Simulation summary

Li$_2$CdMn$_3$O$_8$ in R$\bar{3}$m, #166, -3% biaxial strain in the (11-20) plane
functional: PBE
largest single-site spin moment (m$_{max}$): 2.446 μ_B
avg. in-plane stress (+ = tension): -5.605 GPa

NaLiTaNbO$_6$ in R3, #146, +1% biaxial strain in the (10-10) plane
functional: PET-OMAD-S (machine-learned potential)
E$_{strain}$: 1.715 meV atom⁻¹
avg. in-plane stress (+ = tension): 2.335 GPa

TaNbNi$_2$Al$_4$ in Cm, #8, +2.25% biaxial strain in the (001) plane
functional: PBEsol
cell parameter a: 9.128 Å
unit cell dimension b: 3.849 Å
c: 7.369 Å
D$_{calc}$: 7.088 g/cm³
mean NN distance: 2.629 Å
shortest Ni–neighbor distance in the first coordination shell: 2.604 Å

ordered Sc$_{0.8}$Al$_{0.2}$N in R$\bar{3}$m, #166
functional: LDA (VWN)
remark: doubtful: the gap is so narrow that the bands may be crossed or inverted
computed E$_g$^dir: 1.223 eV

Cs4CdPb3Br12 in Im-3m
functional: r2SCAN
computed band gap: 1.99 eV

CoNiBr$_4$, 2D sheet
functional: PBE
ionization potential (IP): 6.06 eV

Sn3SSeTe in No. 5, C2 order with 71% unlike pairs
functional: PBE
energy relative to the ordered Imm2 structure: -3.498 meV atom⁻¹

carborundum in R$\bar{3}$m, #166
functional: PBE
bulk modulus B$_0$: 192 GPa
expt.: SiC (β (3C), F-43m): bulk modulus = 211 GPa (298 K, from elastic constants)

rutile germanium oxide in P4$_2$/mnm, #136, +1% biaxial strain in the (001) plane
functional: CHGNet 0.3.0 (machine-learned potential)
cell volume per atom: 9.9 Å3/atom
expt.: unstrained GeO2 (P42/mnm): volume = 9.23 Å³/atom (diffraction)

MnCoNi$_6$ in P4/mmm, #123
functional: PET-OMat-S (machine-learned potential)
elastic tensor component C$_{44}$: 129.7 GPa

ordered Ta$_{0.5}$Nb$_{0.5}$C in P$\bar{6}$m2, #187
functional: PBE
ΔE$_f$: -0.47 eV atom⁻¹

TaSiC$_2$ in P6$_3$mc, #186
functional: PBEsol
ΔE$_f$: 0.10 eV atom⁻¹